First-principles data

crystal, symmetry, system, experimental value, method, remark, result
TaVN₂, "P6̄, #174", -, -, PBE+rVV10L, doubtful, density of states within about 0.4 eV of the Fermi level 0.256 states/eV per atom
Sc5InN6, C2/m, +2% biaxial strain in the (001) plane, -, PET-MAD-S 1.6+D3(BJ) (machine-learned potential), -, volume 11.7 Å³ per atom
Hf₂AgCd, "P4mm, #99", -, -, PBEsol, -, density of states within about 0.2 eV of the Fermi level 0.380 states/eV per atom; mean Fermi velocity 5.256 10⁵ m/s; shear modulus (Hill average) 51.63 GPa; Young's modulus (Hill average) 135.0 GPa; elastic constant C11 191.0 GPa; elastic constant C12 57.57 GPa
Ti₂TaHfSi₄, "Pmmm, #47", +2% biaxial strain in the (001) plane, -, PBE, -, volume 16.1 Å³ per atom
Mg₃Al, "Pm3̄m, #221", -, -, PBEsol, -, density 2.008 g/cm³; mean distance to the nearest neighbour 3.079 Å; lattice constant a 4.355 Å; mean distance from the Al site to its 12 nearest neighbours 3.079 Å
TaMoN₂, "P6̄m2, #187", -, -, PET-OMat-S (machine-learned potential), -, energy of formation -0.77 eV per atom
GaBN2, P3m1, -, -, GW (G0W0@PBE), -, calculated band gap 4.78 eV
Be₄CuAl, "F4̄3m, #216", -, -, PBE, -, lattice constant a 6.133 Å; density 3.644 g/cm³; mean distance to the nearest neighbour 2.293 Å; shortest distance from Cu to its first shell of neighbours 2.543 Å; longest distance from Cu to its first shell of neighbours 2.656 Å
C₅Si₃, "P3m1, #156", at 2 GPa, -, GFN1-xTB (tight binding), -, volume 9.8 Å³ per atom
matlockite-type BaFCl, -, at 2 GPa, BaFCl (P4/nmm) at ambient pressure: melting point = 1278 K (thermal analysis), r2SCAN, -, hole mass (harmonic mean over directions) 1.484 m_e; melting point 1413 K
rutile HfO₂, "P4₂/mnm, #136", -, -, PBEsol, doubtful: it includes the strain energy of another functional's geometry, energy relative to the fluorite structure 1.37 meV/atom
Mn6IrPt, P-6m2, +1.5% biaxial strain in the (0001) plane, -, PBEsol, doubtful: it includes the strain energy of another functional's geometry, energy relative to the unstrained cell 24.19 meV/atom
BaSrZr₂O₆, "P4/mmm, #123", -, -, PBE, -, volume 15.0 Å³ per atom
ordered AlSe₀.₇₅S₀.₂₅, "P3m1, #156", -, -, GW (G0W0@PBE), -, calculated smallest direct gap 3.344 eV
TlAlPAs, R3m, -, -, PBE, without LO-TO splitting, top optical phonon 355 cm⁻¹
Fe₃Co₂Ni, "P3̄m1, #164", -, -, PBEsol, -, density of states within about 0.2 eV of the Fermi level 1.202 states/eV per atom; spin polarisation near the Fermi level -74.73 %; largest spin moment on one atom 2.731 μB
HfZr3S8, R-3m, at 7.5 GPa, -, PBE, -, density of states within about 0.4 eV of the Fermi level 0.242 states/eV per atom
21R-SiC, R3m, +1.5% uniaxial strain along [0001], unstrained SiC (P3m1): volume = 10.34 Å³/atom (diffraction), non-SCC DFTB (tight binding), -, volume 10.7 Å³ per atom
Ga₃Ge₂, "P4/mbm, #127", -, -, rSCAN, doubtful, density of states within about 0.2 eV of the Fermi level 0.373 states/eV per atom
Sr₂AlTaO₆, "P4/mmm, #123", at 2 GPa, -, r2SCAN, -, volume 12.0 Å³ per atom
δ′-NbN, P63/mmc, -, volume = 10.55 Å³/atom (diffraction), PBE, -, volume 10.7 Å³ per atom
KLiTaNbO₆, "R3, #146", -, -, PBEsol, -, volume 12.3 Å³ per atom
La₂FeNiGa₄, "Amm2, #38", +3.6% biaxial strain in the (001) plane, -, vdW-DF-C09, -, net moment 0.28 μB per atom
Ba₂LaAg₃O₇, "Pmmm, #47", -, -, BLYP, doubtful: it includes the strain energy of another functional's geometry, energy of formation -1.75 eV per atom
CaPd₅, "P6/mmm, #191", on the lattice of SrPd5, -, PET-OMAD-S (machine-learned potential), -, lowest optical phonon at the zone centre (negative if imaginary) 57.05 cm⁻¹
rhombohedral Ni₃Se₂, -, -0.5% biaxial strain in the (0001) plane, unstrained Ni3Se2 (R32): volume = 15.22 Å³/atom (diffraction), PBE, -, volume 15.2 Å³ per atom
RuO₂, "P4₂/mnm, #136", +0.5% uniaxial strain along [001], "unstrained RuO2 (rutile, P42/mnm): highest zone-centre phonon = 716 cm⁻¹ (single crystal, B2g, highest of Raman-active modes only, Raman scattering)", PBEsol, without LO-TO splitting, top optical phonon 717 cm⁻¹
rutile VO₂, "P4₂/mnm, #136", -, -, PBE, -, net moment 0.33 μB per atom
Ti3AlN4, C2/m, -, -, PBE, -, mean distance from the Ti site to its 6 nearest neighbours 2.129 Å
MgZnSiGeO6, R3, -1.5% biaxial strain in the (0001) plane, -, PBEsol, -, mean electron mass 0.32 electron masses
Ti₄CoSb₂, "I4/mcm, #140", -, -, PBE, -, volume 18.5 Å³ per atom
PdSeS, "P2₁/c, #14", -0.5% uniaxial strain along [001], -, rVV10, -, "energy relative to the unstrained cell 0.044 meV/atom; uniaxial stress, positive in tension -0.085 GPa"